Computed values

Compound & Space group & System & Method & Remark & Result & experimental value \\
\hline
hexagonal CuSr & No. 194 & - & r2SCAN & - & a 4.272 angstrom; c-axis lattice parameter 15.79 angstrom & - \\
triclinic SnTlCl$_{3}$ & No. 2 & - & rVV10 & - & a 4.238 angstrom; unit-cell edge length b 8.366 angstrom; c-axis lattice parameter 8.655 angstrom & - \\
InGa5As3Sb3 & Cm & Hg substituting for Ga (site 4 of 5), 5% Hg & r2SCAN & - & a 21.91 angstrom; unit-cell edge length b 4.221 angstrom; c-axis lattice parameter 7.361 angstrom; average nearest-neighbor distance at the 4-coordinate dopant site 2.711 angstrom; volumetric strain based on volume per atom 0.545 % & - \\
TiV2Pt9 & P4/mmm & Ta substituting for V, 1 in 8 & r2SCAN & - & a 3.915 angstrom; c-axis lattice parameter 11.75 angstrom; average nearest-neighbor distance at the 12-coordinate dopant site 2.770 angstrom; volumetric strain based on volume per atom 0.565 % & - \\
tetragonal Pd$_{9}$NbHf$_{2}$ & No. 123 & - & r2SCAN & - & a 3.965 angstrom; c-axis lattice parameter 11.94 angstrom & - \\
SrTe2 & Pnma & Se substituting for Te (8-fold site), 12.5% Se & HSE06 & - & a 8.029 angstrom; unit-cell edge length b 4.366 angstrom; c-axis lattice parameter 11.15 angstrom; average nearest-neighbor distance at the 8-coordinate dopant site 3.301 angstrom; volumetric strain based on volume per atom -1.976 % & - \\
MgPb2SnSe4 & P-1 & Br substituting for Se (next to 1 Mg, 3 Pb and 2 Sn), 1 in 16 & r2SCAN & - & a 4.164 angstrom; unit-cell edge length b 7.492 angstrom; c-axis lattice parameter 7.390 angstrom; average nearest-neighbor distance at the 6-coordinate dopant site 3.193 angstrom; volumetric strain based on volume per atom 1.159 % & - \\
tetragonal Al$_{3}$NiFe$_{2}$ & No. 123 & $\mathrm{In_{Al}}$ defect (next to 6 Al and 8 Fe), substituted fraction x = 1/12 & PBEsol & - & a 2.883 angstrom; c-axis lattice parameter 8.528 angstrom; average nearest-neighbor distance at the 14-coordinate dopant site 2.685 angstrom; volumetric strain based on volume per atom 2.454 % & - \\
tetragonal ScBaSi & No. 129 & - & r2SCAN & - & a 4.849 angstrom; c-axis lattice parameter 7.450 angstrom; density ρ 3.988 g cm⁻³; ⟨d$_{NN}$⟩ 3.000 angstrom; closest atom–atom distance 2.767 angstrom & - \\
monoclinic H$_{2}$VO$_{3}$ & No. 15 & $\mathrm{Ta_{V}}$ defect, 12.5% Ta-doped & r²SCAN+D3(BJ) & - & a 10.61 angstrom; unit-cell edge length b 3.764 angstrom; c-axis lattice parameter 6.102 angstrom; mean separation between the doped site and its nearest neighbour (NN) 1.823 angstrom; volumetric strain based on volume per atom 0.671 % & - \\
In3GaO6 & R-3 & Si substituting for Ga (site 1 of 2), 1 in 4 & PBEsol & - & a 8.945 angstrom; c-axis lattice parameter 10.55 angstrom; average nearest-neighbor distance at the 6-coordinate dopant site 1.827 angstrom; volumetric strain based on volume per atom -0.515 % & - \\
HfMnO4 & P2/c & - & r2SCAN & not the ground state & a 4.746 angstrom; unit-cell edge length b 5.204 angstrom; c-axis lattice parameter 5.007 angstrom & - \\
tetragonal In$_{4}$AuRh$_{5}$ & No. 123 & $\mathrm{Pd_{Rh}}$ defect (next to 8 In and 6 Rh), substituted fraction x = 1/20 & r2SCAN & - & a 3.213 angstrom; c-axis lattice parameter 15.85 angstrom; average nearest-neighbor distance at the 14-coordinate dopant site 2.970 angstrom; volumetric strain based on volume per atom 0.307 % & - \\
trigonal Ti$_{3}$S$_{4}$Se$_{2}$ & No. 156 & $\mathrm{As_{Se}}$ defect (site 2 of 2), substituted fraction x = 1/8 & r²SCAN+D3(BJ) & - & a 3.436 angstrom; c-axis lattice parameter 17.42 angstrom; average nearest-neighbor distance at the 3-coordinate dopant site 2.583 angstrom; volumetric strain based on volume per atom -0.850 % & - \\
Ru3FeGa2 & P4/mmm & Ge substituting for Ga, 1 in 8 & r2SCAN & - & a 2.985 angstrom; c-axis lattice parameter 8.945 angstrom; average nearest-neighbor distance at the 8-coordinate dopant site 2.563 angstrom; volumetric strain based on volume per atom 0.051 % & - \\
cubic Co$_{7}$Ir & No. 225 & $\mathrm{Ni_{Co}}$ defect (next to 12 Co), substituted fraction x = 1/28 & PBEsol & - & a 7.053 angstrom; average nearest-neighbor distance at the 12-coordinate dopant site 2.496 angstrom; volumetric strain based on volume per atom -0.021 % & - \\
monoclinic Al$_{4}$CuCo$_{3}$ & No. 10 & $\mathrm{Pt_{Cu}}$ defect, substituted fraction x = 1/4 & r2SCAN & - & a 4.094 angstrom; unit-cell edge length b 2.796 angstrom; c-axis lattice parameter 8.493 angstrom; average nearest-neighbor distance at the 12-coordinate dopant site 2.637 angstrom; volumetric strain based on volume per atom 1.198 % & - \\
tetragonal ZnPt$_{2}$Fe & No. 123 & $\mathrm{Cr_{Fe}}$ defect, substituted fraction x = 1/8 & r2SCAN & - & a 2.803 angstrom; c-axis lattice parameter 7.174 angstrom; average nearest-neighbor distance at the 12-coordinate dopant site 2.735 angstrom; volumetric strain based on volume per atom 0.455 % & - \\
orthorhombic Ga$_{4}$TeSe$_{3}$ & No. 31 & $\mathrm{Al_{Ga}}$ defect (site 3 of 4), substituted fraction x = 1/16 & r²SCAN+D3(BJ) & - & a 3.840 angstrom; c-axis lattice parameter 6.633 angstrom; average nearest-neighbor distance at the 4-coordinate dopant site 2.452 angstrom; volumetric strain based on volume per atom 0.066 % & - \\
HfZrPtSe6 & P3m1 & - & r²SCAN+rVV10 & - & a 3.745 angstrom; c-axis lattice parameter 17.87 angstrom & - \\
rock-salt SnSe & - & $\mathrm{N_{Se}}$ defect, substituted fraction x = 1/16 & r2SCAN & doubtful: the cells may differ in a second way, such as a distortion that only some of them made, so their differences needn't come from the stated change & a 6.049 angstrom; average nearest-neighbor distance at the 6-coordinate dopant site 2.886 angstrom; volumetric strain based on volume per atom 1.033 % & - \\
gamma-Nb$_{4}$N$_{3}$ & - & $\mathrm{Ta_{Nb}}$ defect (5-fold site), substituted fraction x = 1/20 & r2SCAN & - & a 4.393 angstrom; c-axis lattice parameter 8.621 angstrom; average nearest-neighbor distance at the 5-coordinate dopant site 2.179 angstrom; volumetric strain based on volume per atom -0.059 % & - \\
Ti5Co3Al2 & P4/mmm & - & PBEsol & - & a 2.857 angstrom; c-axis lattice parameter 17.14 angstrom; density ρ 5.579 g cm⁻³; ⟨d$_{NN}$⟩ 2.614 angstrom; closest atom–atom distance 2.481 angstrom & - \\
rhombohedral Zn$_{4}$HgTe$_{5}$ & No. 160 & - & r2SCAN & - & a 4.382 angstrom; c-axis lattice parameter 53.90 angstrom; density ρ 6.115 g cm⁻³; ⟨d$_{NN}$⟩ 2.662 angstrom; closest atom–atom distance 2.638 angstrom & - \\
monoclinic AlIn$_{2}$F$_{5}$ & No. 15 & $\mathrm{Tl_{In}}$ defect, substituted fraction x = 1/8 & rVV10 & doubtful: the cells may differ in a second way, such as a distortion that only some of them made, so their differences needn't come from the stated change & a 12.28 angstrom; unit-cell edge length b 5.739 angstrom; c-axis lattice parameter 7.282 angstrom; average nearest-neighbor distance at the 5-coordinate dopant site 2.783 angstrom; volumetric strain based on volume per atom -0.105 % & - \\
tetragonal Ga$_{4}$Ti$_{2}$Ca & No. 139 & - & r2SCAN & - & a 6.849 angstrom; c-axis lattice parameter 5.290 angstrom & - \\
Zr2TiSi2 & P4/mbm & - & r2SCAN & - & a 6.865 angstrom; c-axis lattice parameter 3.752 angstrom & - \\
cubic GaCoFeRu & No. 216 & $\mathrm{Al_{Co}}$ defect, substituted fraction x = 1/8 & r2SCAN & - & a 5.865 angstrom; average nearest-neighbor distance at the 8-coordinate dopant site 2.618 angstrom; volumetric strain based on volume per atom 1.026 % & - \\
tetragonal SnPd$_{5}$Ge & No. 123 & $\mathrm{Mg_{Sn}}$ defect, substituted fraction x = 1/4 & r2SCAN & - & a 4.007 angstrom; c-axis lattice parameter 6.974 angstrom; average nearest-neighbor distance at the 12-coordinate dopant site 2.825 angstrom; volumetric strain based on volume per atom -0.633 % & - \\
B2 CuPd & No. 221 & - & r2SCAN & - & a 2.979 angstrom & a = 2.988 Å \\
monoclinic Ga$_{3}$Sr$_{2}$ & No. 15 & $\mathrm{Al_{Ga}}$ defect (site 3 of 3), substituted fraction x = 1/18 & r2SCAN & - & a 4.784 angstrom; unit-cell edge length b 27.00 angstrom; c-axis lattice parameter 4.340 angstrom; average nearest-neighbor distance at the 2-coordinate dopant site 2.556 angstrom; volumetric strain based on volume per atom 0.558 % & - \\
rhombohedral GaAgTe$_{2}$ & No. 160 & - & r2SCAN & - & a 4.477 angstrom; c-axis lattice parameter 21.66 angstrom & - \\